Computed values

Task: estimate the r2SCAN result for ordered Ge₀.₅Si₀.₅O₂ (C222₁).
Answer: cell volume per atom 14.3 A^3/atom

Q: What does optB88-vdW give for cubic cadmium(II) selenide (F4̄3m)?
A: The cell volume per atom is 30.0 A^3/atom.
As measured, CdSe (P63mc) has a volume of 28.05 Å³/atom (diffraction).

Q: What does EAM (force field) give for W (wolfram)?
A: The cell volume per atom is 15.9 A^3/atom.
Measurements on it find a volume of 15.85 Å³/atom (diffraction).

Q: What does PBE give for YAlO₃ (yttrium monoaluminate) (R3̄c)?
A: The cell volume per atom is 10.3 A^3/atom.
In the lab, YAlO3 (P63/mmc) shows a volume of 12.34 Å³/atom (diffraction).

Q: What does PBE give for ZnCu₄ (I4/m)?
A: The cell volume per atom is 12.4 A^3/atom.

Q: What does LDA give for In2GaAlAs4 (Pmm2)?
A: The cell volume per atom is 24.8 A^3/atom.

Task: estimate the rev-vdW-DF2 result for ordered Cd₀.₅Hg₀.₅S (Cm).
Answer: cell volume per atom 26.4 A^3/atom

Task: estimate the PET-OMat-S (machine-learned potential) result for Ta2WPtSiGe3 (Pm).
Answer: cell volume per atom 16.2 A^3/atom

Task: estimate the PBE result for ordered CdSe₀.₈Te₀.₂ (I4̄m2).
Answer: cell volume per atom 31.0 A^3/atom

Q: What does PBEsol give for HfO₂ (hafnium(IV) oxide) (Pbca)?
A: The cell volume per atom is 11.3 A^3/atom.
As measured, HfO2 (Pbca) has a volume of 11.04 Å³/atom (diffraction).

Task: estimate the PET-OMAD-S (machine-learned potential) result for wurtzite indium monophosphide (P6₃mc).
Answer: cell volume per atom 25.4 A^3/atom
In experiments on InP (F-43m), the volume is 25.03 Å³/atom (diffraction).

Q: What does PBE give for Al4C2Si (R-3m)?
A: The cell volume per atom is 14.3 A^3/atom.

Q: What does SevenNet-l3i5 (machine-learned potential) give for ordered Sn₀.₂₅Ge₀.₇₅S₀.₅Te₀.₅ (Pm)?
A: The cell volume per atom is 27.1 A^3/atom.

Q: What does PET-OMat-S+D3(BJ) (machine-learned potential) give for β-gallium monoselenide (P6₃/mmc)?
A: The cell volume per atom is 24.6 A^3/atom.
In experiments on it, the volume is 24.24 Å³/atom (diffraction).

Task: estimate the PET-OMAD-S+D3(BJ) (machine-learned potential) result for ordered Hf₀.₅Zr₀.₅S₂ (C2/m).
Answer: cell volume per atom 20.3 A^3/atom

Task: estimate the PET-OMAD-S (machine-learned potential) result for ordered Hf₀.₅Zr₁.₅Ga (Fmm2).
Answer: cell volume per atom 19.6 A^3/atom

Q: What does r2SCAN give for ordered Sc₀.₆Al₀.₄N (C2/m)?
A: The cell volume per atom is 10.3 A^3/atom.

Q: What does PBE give for cubic scandium(III) nitride?
A: The cell volume per atom is 11.5 A^3/atom.
Measurements on it find a volume of 10.94 Å³/atom (diffraction).

Q: What does PBE give for AlMg (Pmma)?
A: The cell volume per atom is 19.3 A^3/atom.

Q: What does r2SCAN give for zinc-blende GaP (F-43m)?
A: The cell volume per atom is 20.6 A^3/atom.
In experiments on it, the volume is 20.24 Å³/atom (diffraction).

Task: estimate the MACE-MPA-0+D3(BJ) (machine-learned potential) result for MgSiO3 (C2/m).
Answer: cell volume per atom 9.2 A^3/atom
Experiment gives MgSiO3 (Pbca) a volume of 10.42 Å³/atom (diffraction).

Task: estimate the PBEsol result for Ti2Ga (P63/mmc).
Answer: cell volume per atom 15.6 A^3/atom
In experiments on Ti2Ga (P63/mmc), the volume is 16.15 Å³/atom (diffraction).

Task: estimate the r2SCAN result for orthorhombic divanadium pentoxide (Pmmn).
Answer: cell volume per atom 12.6 A^3/atom
When it is measured, the volume is 12.65 Å³/atom (diffraction).

Task: estimate the PBE+D3(BJ) result for WSSe (R3m).
Answer: cell volume per atom 18.6 A^3/atom

Task: estimate the CHGNet 0.3.0 (machine-learned potential) result for MnLaSi (P4/nmm).
Answer: cell volume per atom 20.6 A^3/atom

Task: estimate the PBEsol result for Al₅Mg (C2/m).
Answer: cell volume per atom 17.1 A^3/atom

Task: estimate the PET-OMAD-S (machine-learned potential) result for ordered Cd₀.₅Zn₀.₅Se (R3m).
Answer: cell volume per atom 25.2 A^3/atom

Task: estimate the PBEsol result for BeZn3S3Se (R3m).
Answer: cell volume per atom 18.7 A^3/atom

Q: What does r2SCAN give for Si₂GeO₆ (C222)?
A: The cell volume per atom is 14.5 A^3/atom.

Q: What does LDA give for S (elemental sulfur) (P3₂21)?
A: The cell volume per atom is 21.3 A^3/atom.
When S (Fddd) is measured, the volume is 25.52 Å³/atom (diffraction).

Task: estimate the MACE-MPA-0 (machine-learned potential) result for NbTaZrN₃ (Cm).
Answer: cell volume per atom 11.2 A^3/atom

Task: estimate the r2SCAN result for ordered GaP₀.₅Sb₀.₅ (P3m1).
Answer: cell volume per atom 24.4 A^3/atom